First-principles data

compound	space group	case	theory	remark	volume [Å³/atom]	measured
Nb2SbO7F	Cmmm	-3% (001) biaxial strain	SevenNet-l3i5 (machine-learned potential)	-	11.8	-
VMnGaC	P-6m2	-	r²SCAN	doubtful	11.7	-
InAl2C	R-3m	-	MACE-MPA-0 (machine-learned potential)	-	16.2	-
TiCu2Al	P4/mmm	-	PBEsol	-	13.4	TiCu2Al (Fm-3m): volume 13.66 Å³/atom (diffraction)
CaLaSe2	P4/mmm	-	PBEsol	-	26.5	-
Cu4Cd2SnSiS2Se6	Cm	+3% axial strain in the [001] direction	SevenNet-l3i5 (machine-learned potential)	-	23.5	-
CsScHgF6	P312	-	PBEsol	-	20.7	-
U3ReO12	Im-3m	+1.5% (110) biaxial strain	r²SCAN	-	17.1	-
Ag4Sn	C2/m	-	PBEsol	-	17.8	-
AgSn2Sb	R-3m	-0.5% (0001) biaxial strain	r²SCAN	-	26.2	-
Hf2ZrSeTe5	P3m1	-	rev-vdW-DF2	-	29.0	-
ZrTa6Nb2	P-3m1	-	PET-OMat-S (machine-learned potential)	-	18.8	-
CaSc2O4	Pnma	+1.5% uniaxial strain along [010]	PET-OMAD-S (machine-learned potential)	-	11.6	unstrained CaSc2O4 (Pnma): volume 11.80 Å³/atom (diffraction)
BaMoSe3	P6_3/mmc	P = 4 GPa	MACE-MPA-0 (machine-learned potential)	-	23.6	-
Au2InGaSe2Te2	C2	-	PBEsol	-	28.3	-
BiSb	R3m	-	r²SCAN	-	34.2	-
ordered Mo0.5W0.5Pt2	C2/m	+0.8% (100) biaxial strain	PET-MAD-S 1.6 (machine-learned potential)	-	15.3	-
LaInS2	R-3m	-1.5% (0001) biaxial strain	HSE06	-	28.5	-
HfTe2	P6_3mc	-1.6% (0001) biaxial strain	r²SCAN+D3(BJ)	-	30.5	-
zinc-blende MgTe	-	P = 3 GPa	BLYP	-	33.0	MgTe (P63mc) at ambient pressure: volume 33.00 Å³/atom (diffraction)
UNi4Sn	F-43m	-	MACE-MPA-0 (machine-learned potential)	-	14.7	-
Cd2Be4Se3Te3	P3m1	-	PBEsol	-	23.1	-
CsHgN3O6	R3	-	r²SCAN	-	15.5	-
NbSnS2Se2	R3m	at 3 GPa	r²SCAN+rVV10	-	21.0	-